DFT results

Compound & Space group & Case & Functional & Remark & Result & experiment \\
\hline
CrVO4 & Cmmm & -3% uniaxial strain along [001], other dimensions held & GGA-PBEsol & - & density of states within about 0.2 eV of the Fermi level 0.352 states/eV per atom; spin polarisation near the Fermi level 86.45 %; largest spin moment on one atom 2.192 μB & unstrained CrVO4 (Cmcm): ordered moment 2.1 μB (for Cr, 4.2 K) \\
NaInTe2 & I4/mcm & at 2 GPa & r²SCAN & - & computed band gap 0.93 eV & - \\
AlB2-type scandium diboride & - & - & rev-vdW-DF2 & - & volume 9.9 Å³ per atom & volume 10.08 Å³/atom (diffraction) \\
monoclinic Hg₄SSeTe₂ & Pm, monoclinic & at 1.5 GPa & GGA-PBEsol & - & computed band gap 0.00 eV & - \\
titania-II & - & -0.5% uniaxial strain along [001] & PET-MAD-S 1.6 (machine-learned potential) & - & energy relative to the unstrained cell 0.212 meV/atom; uniaxial stress, positive in tension -1.343 GPa & - \\
trigonal Li₂SbOF₅ & P3₁, trigonal & -1.6% biaxial strain in the (0001) plane & MACE-MPA-0 (machine-learned potential) & - & energy relative to the unstrained cell 1.629 meV/atom; mean in-plane stress, positive in tension -1.446 GPa & - \\
hexagonal Ga₂CGe & P6₃/mmc, hexagonal & - & PET-OMat-S (machine-learned potential) & without LO-TO splitting & top optical phonon 387 cm⁻¹ & - \\
tetragonal ordered Hf₀.₅Ti₀.₅O₂ & P4̄m2, tetragonal & - & AM05 & - & volume 10.3 Å³ per atom & - \\